DFT results

1. Cs2LiBiCl6 (Fm-3m), on the lattice of Cs2LiInCl6: PBEsol shear modulus (Hill average) 16.93 GPa, Young's modulus (Hill average) 43.79 GPa, elastic constant C11 62.65 GPa, elastic constant C12 21.58 GPa, elastic constant C44 14.88 GPa
2. Fe5Ni6Pd (Cmmm): EAM (force field) lowest optical phonon at the zone centre (negative if imaginary) 125.0 cm⁻¹
3. FeRh2S4 (P-1), +2% [001] uniaxial strain: LDA net moment 0.00 μB per atom
4. AgAl3Bi2Se2 (P-4m2), at 3 gigapascals: LAK theoretical smallest direct gap 0.406 eV
5. ordered Ga0.5Al0.5N (Cm), ε_biax = +0.75% in the (100) plane: AM05 mean electron mass 0.24 electron masses
6. Co2Pd3Pt4 (C2/m): PET-OMat-S (machine-learned potential) bulk modulus 190 GPa
7. AlCdMg6 (P4/mmm), lattice parameters set to Mg6InAl values: r2SCAN density of states within about 0.2 eV of the Fermi level 0.372 states/eV per atom
8. xenon (Im-3m): r2SCAN+D3(BJ) volume 62.9 Å³ per atom
9. C7H7NO3Se (P-1): r2SCAN+D3(BJ) (remark: doubtful) mean electron mass 2.90 electron masses
10. lithium hexafluorostannate (P312): HSE06 theoretical smallest direct gap 7.622 eV
11. Cd3OSn (Pm-3m), lattice parameters set to Ca3SnO values: PBEsol mean distance to the nearest neighbour 2.587 Å, mean distance from the Cd site to its 2 nearest neighbours 2.389 Å
12. CuInS2 (R-3m): MACE-MPA-0+D3(BJ) (machine-learned potential) bulk modulus 65 GPa [experiment: CuInS2 (I-42d): bulk modulus = 75 GPa]
13. C18H16N4O2 (P-1), at 2 gigapascals: LDA (remark: doubtful) hole mass (harmonic mean over directions) 3.396 m_e
14. KVS2O8 (C2/m): r2SCAN lattice constant a 8.200 Å, lattice constant b 5.160 Å, lattice constant c 7.809 Å, density 2.844 g/cm³, mean distance to the nearest neighbour 1.625 Å, β of the conventional cell 94.29 °
15. KLaSeTe (R3m): PET-OMat-S (machine-learned potential) shear modulus (Hill average) 16.42 GPa, Young's modulus (Hill average) 41.11 GPa, elastic constant C11 55.88 GPa, elastic constant C12 16.70 GPa, elastic constant C13 16.62 GPa, elastic constant C33 39.66 GPa
16. PdPtSi2 (P2_1/m), ε_biax = +2.4% in the (010) plane: optB88-vdW density of states within about 0.2 eV of the Fermi level 0.272 states/eV per atom, energy relative to the unstrained cell 10.12 meV/atom, mean in-plane stress, positive in tension 4.126 GPa